Formula  Space group  System  Method  Remark  Result  experiment
Hg₂CdS₂Se  C2  neutral native Hg interstitial, vs. pure elements, 24 atoms/cell  mBEEF  doubtful: it includes the strain energy of another functional's geometry  energy of formation 2.35 eV  -
Al₈Cu₄Rh₃Co  Imm2  -  HSE06  -  DOS near EF (about ±0.4 eV) 0.080 states/eV per atom  -
Sn₂Sc₅Sb  I4/mcm  neutral Sc vacancy defect (11-fold site), 32 atoms/cell  r²SCAN+SOC  doubtful: the average over energy may be far from the value at the Fermi level itself, and can even change the other way  DOS near EF (about ±0.4 eV) 1.004 states/eV per atom  -
Al2AsSb  Pmc21  (010) surface, 21.7 Å film  PBEsol  -  specific surface energy 0.59 J/m2  -
VTi₃C₂  P6₃/mmc  neutral antisite vanadium on the Ti sublattice (6-fold site), vs. pure elements, 48 atoms/cell  HSE06  doubtful: it includes the strain energy of another functional's geometry  energy of formation -0.18 eV  -
MnTi₂Te₆  C2/m  -  PBEsol+DMFT  -  theoretical electronic band gap 0.00 eV  -
ZnRh₂Ta  I4/mmm  (100) surface, slab thickness = 10.2 Å  HISS+SOC  -  theoretical electronic band gap 0.00 eV  -
NbFeGe₂  P4/nmm  -  PET-OMat-S (machine-learned potential)  -  incompressibility 131 GPa  -
HfTeSe₄  P2/m  two-dimensional (2D) nanosheet, 4-layer  r²SCAN+D3(BJ)  -  energy of cleavage 0.33 J/m2  -
W2Mo3S4Se6  Cm  sheet, 1 layer  rVV10  -  enthalpy of formation -0.61 eV per atom  -
La3Bi2Te  Immm  (100) surface, 9.2 Å film  r²SCAN+D3(BJ)-ATM+SOC  -  DOS near EF (about ±0.2 eV) 0.588 states/eV per atom  -
Mn3Rh  Pm-3m  (111) surface, 6.2 Å film  r2SCAN  doubtful: it includes the strain energy of another functional's geometry  specific surface energy 1.44 J/m2  -
SnBr₂  P3̄m1  two-dimensional (2D) nanosheet, layer number N = 1  LDA  -  ionization potential 6.68 eV  -
Al₂InNP₂  Imm2  (100) surface, slab thickness = 3.8 Å  LDA  -  ionization potential 6.00 eV  -
W₂BiCuO₈  P1  substitutional Mo impurity at the W site (site 2 of 2), sublattice concentration 1/8  CAM-B3LYP  doubtful: the cells may differ in a second way, such as a distortion that only some of them made, so their differences needn't come from the stated change  theoretical largest Eg near the Fermi energy 5.141 eV; theoretical energy gap between occupied and unoccupied states 5.141 eV  undoped W2BiCuO8 (P1): band gap = 1.97 eV (powder, band-edge photoluminescence)
Ti₄TaC₅  I4/m  substitutional F impurity at the C site (next to 2 Ta and 4 Ti), sublattice concentration 1/15  HSE06  -  substitution energy E_sub -2.18 eV  -
Na₂K₃I₅  Immm  -  r2SCAN  -  hole eff. mass (directional harmonic avg.) 1.303 m₀  -
Al₂AuZr  Cmcm  (010) surface, slab thickness = 15.3 Å  PBEsol  -  specific surface energy 1.79 J/m2  -
Ca2Pd6Ga  C2/m  -  PBEsol  -  mean atomic volume 17.6 A^3/atom  -
InAl3P2As2  Pm  neutral Al vacancy (site 2 of 3), 32-atom cell, from the pure elements  MS0  doubtful: it includes the strain energy of another functional's geometry  energy of formation 3.96 eV  -
Ga3AlAs3Sb  R3m  (11-20) surface, 8.2 Å film  PBEsol  -  theoretical min. direct gap 1.208 eV  -
Ca3MgMo4O16  C2  -  LDA  -  theoretical electronic band gap 2.64 eV  -
Al₄Mo  I4/m  (100) surface, slab thickness = 9.8 Å  PBEsol  -  vacuum work function 4.57 eV  -
Al₂Nb₃C  P4₁32  substitutional Zn impurity at the Al site, sublattice concentration 1/8  r²SCAN+D3(BJ)-ATM+SOC  -  theoretical energy gap between occupied and unoccupied states 0.000 eV  -
chalcopyrite ZnSiP2  I-42d  Rh substituting for Si, 25% Rh  r2SCAN  -  theoretical largest Eg near the Fermi energy 0.240 eV; theoretical energy gap between occupied and unoccupied states 0.000 eV  undoped ZnSiP2 (chalcopyrite, I-42d): band gap = 2.07 eV (298 K, pseudodirect, possibly indirect)
Mo₃TaSe₂S₄Te₂  Cm  -  HSE06+D3(BJ)  -  theoretical electronic band gap 0.00 eV  -
La2PAs  P4/mmm  (110) surface, 9.1 Å film  r2SCAN  -  mean NN distance 3.001 Å; film thickness (nucleus to nucleus) 6.144 Å; minimum atomic pair distance r_min 2.946 Å  -
Al₃Ga₄Ba  P4/mmm  substitutional Zn impurity at the Al site (8-fold site), sublattice concentration 1/12  r²SCAN+SOC  -  DOS near EF (about ±0.4 eV) 0.264 states/eV per atom  -
Zr2BiO2  I4/mmm  (101) surface, 3.5 Å film  rMS-RPBEl  -  vacuum work function 2.87 eV  -
Bi₂S₃  P1̄  neutral Bi vacancy defect (site 3 of 3), 30-atom simulation cell, S-rich chemical potentials  r²SCAN+D4  -  energy of formation 1.85 eV  -
ZnIrSrO₅  C2/c  neutral antisite Sr on the Zn sublattice, vs. pure elements, 32 atoms/cell  MS1  doubtful: it includes the strain energy of another functional's geometry  energy of formation -0.90 eV  -
Bi₂AlGa  R3m  (112̄0) surface, slab thickness = 11.2 Å  r2SCAN  -  theoretical min. direct gap 0.288 eV  -